First-principles data

[DFT (PBEsol)] RhIrO₄ (Cmmm): lattice parameter a = 6.297 angstrom, cell length b = 6.351 angstrom, cell length c = 3.117 angstrom, mass density = 9.567 g cm⁻³, mean NN distance = 1.945 angstrom, min. Rh–1NN distance = 1.967 angstrom
[r2SCAN meta-GGA] RuIrGeSi (P4mm): min. optical phonon freq. at Γ (imag. as negative) = 32.70 1/cm
[DFT (PBE)] Pd2Ge (P63/mmc), at 10 GPa: electronic density of states near the Fermi level (within about 0.2 eV) = 0.495 states/eV per atom
[DFT (PBEsol)] GeHf2N4 (Pm): average nearest-neighbor distance at the 4-coordinate Hf site = 2.027 angstrom
[vdW-DF-C09] KMgLaH₆ (P3m1): calculated band gap = 2.7 eV
[PW91] AuBiSSe (R3m): calculated band gap = 0.0 eV
[DFT (PBE)] ordered Mg₀.₂₅Zn₀.₇₅O (P3m1): calculated band gap = 1.2 eV [expt.: Mg0.25Zn0.75O (alloy, wurtzite, P63mc): band gap = 3.8 eV (film, 300 K, optical absorption)]
[DFT-LDA] 2H-WSe2 (P63/mmc): calculated band gap = 0.8 eV [expt.: band gap = 1.2 eV (n-type)]
[SevenNet-0 (machine-learned potential)] La2MnCoSi2 (P-4m2): formation energy = -0.6 eV/atom
[DFT (PBE)] C15 HfZn₂ (Fd3̄m): atomic volume = 16 Å3/atom [expt.: volume = 16.34 Å³/atom (diffraction)]
[r2SCAN+rVV10] CdSn₃O₄ (P4mm) (remark: doubtful: the cell is unstable against strain in DFT): elastic constant C11 = 89.35 GPa, elastic constant C12 = 85.75 GPa, elastic constant C13 = 17.26 GPa, elastic constant C33 = 34.20 GPa, elastic constant C44 = -130.2 GPa
[DFT-LDA] PbHgSe₂ (P3m1) (remark: doubtful): electron effective mass m* = 0.09 m_0
[PBE+D3(BJ)] Hf₂ZrS₆ (C2/m), +1% biaxial strain in (001), no Poisson relaxation (remark: doubtful): electron effective mass m* = 0.63 m_0
[r2SCAN meta-GGA] ordered Mg₂Hf₀.₅Ti₀.₅O₄ (P222₁), +1.6% biaxial strain parallel to (001): maximum first-shell bond length around hafnium = 2.132 angstrom, lattice strain Δd/d_0 of the (001) planes = -1.764 %
[GFN1-xTB (tight binding)] In2PAs (P-4m2), +1.2% biaxial strain in the (001) plane: strain energy per atom = 1.445 meV atom⁻¹, average in-plane stress (σ_xx + σ_yy)/2 (tensile > 0) = 0.716 GPa
[r2SCAN+D3(BJ)] Cd5ZnS2Se4 (P3m1) (remark: doubtful: it includes the strain energy of another functional's geometry): formation energy = -0.8 eV/atom
[DFT (PBEsol)] Na₄AgTl₃ (P4̄m2) (remark: without LO-TO splitting): highest-frequency Γ mode without LO–TO splitting = 195 1/cm
[r2SCAN meta-GGA] M-yttrium orthotantalate (C2/c) (remark: doubtful: it includes the strain energy of another functional's geometry): formation energy = -3.6 eV/atom [expt.: formation enthalpy = -2067 kJ/mol (powder, 298 K, oxide melt solution calorimetry)]
[r2SCAN+D3(BJ)-ATM] ordered SnS₀.₇₅Se₁.₂₅ (Cm) (remark: doubtful): electron effective mass m* = 0.31 m_0
[DFT (PBEsol)] ordered Hf₀.₅Ti₀.₅NbO₄ (Cmm2): maximum first-shell bond length around hafnium = 2.082 angstrom
[DFT (PBEsol)] Ge₃SnZr₂O₉ (Cmmm), at 12 GPa: electron effective mass m* = 0.36 m_0
[DFT (PBEsol)] Ru₂RhNiAl₄ (R3̄m), uniaxial [0001] strain of -1%: electronic density of states near the Fermi level (within about 0.2 eV) = 0.192 states/eV per atom
[DFT (PBEsol)] Sr2AlTaO6 (P4/mmm), +2% biaxial strain in the (001) plane, other dimensions held (remark: doubtful): electron effective mass m* = 0.42 m_0
[DFT (PBE)] Co₂NiAgAl₄ (Pmmm), uniaxial [100] strain of -1%: net magnetization = 0.1 μB/atom